| Crystal | Symmetry | System | Functional | Remark | Result | expt. |
|---|---|---|---|---|---|---|
| Ga₈TeSe₄S₃ | P3m1 | -2.4% biaxial strain parallel to (0001) | rev-vdW-DF2 | doubtful: the gap is so narrow that the bands may be crossed or inverted | calculated minimum direct energy gap 0.067 eV | - |
| lead monotelluride | P6₃/mmc | - | PBEsol0 | - | calculated minimum direct energy gap 1.017 eV; median of the optical transition energies 3.252 eV | PbTe (rocksalt, Fm-3m): smallest direct gap = 0.32 eV (300 K) |
| BaCaAg₄Ge₂S₈ | P222 | - | PBEsol | - | calculated minimum direct energy gap 0.266 eV | - |
| PdTa₂O₆ | P-42₁m | - | HSE06 | - | calculated minimum direct energy gap 1.688 eV | - |
| BeCdSiO₄ | I-4 | in the BeCdGeO₄ lattice | DD-RSH-CAM | - | calculated minimum direct energy gap 6.644 eV | - |
| wolframite-type magnesium molybdate | - | - | TPSS | - | calculated minimum direct energy gap 2.587 eV | MgMoO4 (C2/m): band gap = 4.97 eV (single crystal, optical absorption edge) |
| C4H6N6O3 | C2/c | - | DD-RSH-CAM | - | calculated minimum direct energy gap 5.477 eV | - |
| CsB₃S₅ | P1 | +3% strain along [100], no Poisson relaxation | HSE06 | - | calculated minimum direct energy gap 3.659 eV; strain energy per atom 4.103 meV atom⁻¹; σ_uniaxial (tensile > 0) 1.738 GPa | - |
| CaAu₂GeS₂Se₂ | C2 | +1.2% biaxial strain parallel to (100) | HSE06+D3 | - | calculated minimum direct energy gap 2.107 eV; hole eff. mass (directional harmonic avg.) 0.575 mₑ; strain energy per atom 1.076 meV atom⁻¹; mean in-plane normal stress in the tension-positive convention 0.593 GPa | - |
| PbHg₄Se₅ | I-4m2 | - | M05-2X | - | calculated minimum direct energy gap 2.525 eV | - |
| coronene | P2₁/c | at 2 GPa | HSE06+D3(BJ) | - | calculated minimum direct energy gap 3.030 eV | C24H12 (P21/c): optical gap = 2.8 eV (film, 100 nm, electron energy-loss spectroscopy) |
| α-bismuth sesquioxide | - | - | PBEsol | - | calculated minimum direct energy gap 2.344 eV | Bi2O3 (β, tetragonal, P-421c): band gap = 2.58 eV |